Computed values

crystal & symmetry & system & functional & calculated smallest direct gap [eV] & experiment \\
\hline
monoclinic ordered Ge$_{0.5}$Si$_{0.5}$O$_2$ & C2, no. 5 & -2.4% (001) biaxial strain & HSE06@PBE & 6.167 & - \\
monoclinic ordered Ge$_{0.8}$Si$_{0.2}$ & C2/m, no. 12 & - & HSE06@PBE & 0.843 & Ge0.8Si0.2 (hexagonal (lonsdaleite, 2H) random alloy, P63/mmc): band gap = 0.57 eV (nanostructure, 4 K, photoluminescence) \\
orthorhombic MgGaAlO$_4$ & Imma, no. 74 & - & HSE06@PBE & 5.693 & - \\
InB7N8 & Amm2 & at 2 GPa & GFN1-xTB (tight binding) & 0.670 & - \\
tetragonal ordered Al$_{0.75}$In$_{0.25}$N & I4/mmm, no. 139 & - & HSE03 & 4.384 & - \\
CsCl-type CsAu & - & uniaxial ε_[001] = +2.4%, ε$_⊥$ = 0 & HSE06@PBE & 2.003 & - \\
rhombohedral LaScO$_3$ & R-3c, no. 167 & P = 2 GPa & LAK & 4.833 & LaScO3 (Pnma) at ambient pressure: band gap = 6.0 eV (onset of optical conductivity) \\
orthorhombic HfSi$_3$O$_8$ & Fmm2, no. 42 & - & HSE06@PBE & 6.549 & - \\
t-ZrO$_2$ & - & +2.4% uniaxial strain parallel to [001] & GW (G0W0@PBE) & 5.691 & ZrO2 (tetragonal, P42/nmc): smallest direct gap = 5.87 eV (film, nanostructure, 5 nm layers in Al2O3 nanolaminate, Al2O3 absorption subtracted, optical transmission and reflection) \\
K4CuAlF8 & C2/m & -3% biaxial strain in the (001) plane & PBEsol & 1.851 & - \\
tetragonal PbS$_4$Si & P-4m2, no. 115 & at the lattice parameters of GeSiS$_4$ & LDA & 0.801 & - \\
Li2TaNbSe6 & R3 & - & HSE06@PBE & 1.106 & - \\
rhombohedral B$_2$O$_3$ & R-3c, no. 167 & +3% biaxial strain parallel to (0001), zero out-of-plane strain & PBE0@PBE & 7.282 & - \\
trigonal ordered Al$_{0.5}$Ga$_{0.5}$N & P3m1, no. 156 & using the AlInN$_2$ cell parameters & HSE06 & 2.639 & - \\
hexagonal ordered Ge$_{1.5}$Si$_{1.5}$N$_4$ & P-6, no. 174 & -1.5% (0001) biaxial strain & PBEsol & 3.299 & - \\
monoclinic ScInYGaN$_4$ & P2/m, no. 10 & +0.8% uniaxial strain parallel to [100] & WC & 0.223 & - \\
orthorhombic ZrGeO$_4$ & Cmmm, no. 65 & - & GW (G0W0@PBE) & 2.800 & - \\
monoclinic B$_5$NP$_4$ & Cm, no. 8 & - & PBEsol & 1.089 & - \\
trigonal ZrSiC$_2$ & P3m1, no. 156 & - & HSE06 & 1.341 & - \\
hexagonal-diamond Ge & P63/mmc & +0.8% uniaxial strain along [11-20] & HSE06 & 0.181 & - \\
monoclinic Mg$_2$Zn$_2$STe$_3$ & Pm, no. 6 & +0.8% (001) biaxial strain & HSE06@PBE & 1.375 & - \\
YSnSbS4 & - & sheet, on the lattice of ScSnSbS4 & GLLB-SC & 1.802 & - \\
Hf$_{2}$SrBaO$_{6}$ & P4/mmm, No. 123 & +2.4% shear strain between [110] and [001] & rev-vdW-DF2 & 3.900 & - \\
TiSiC2 & P3m1 & at 12 GPa & GW (G0W0@PBE) & 1.724 & - \\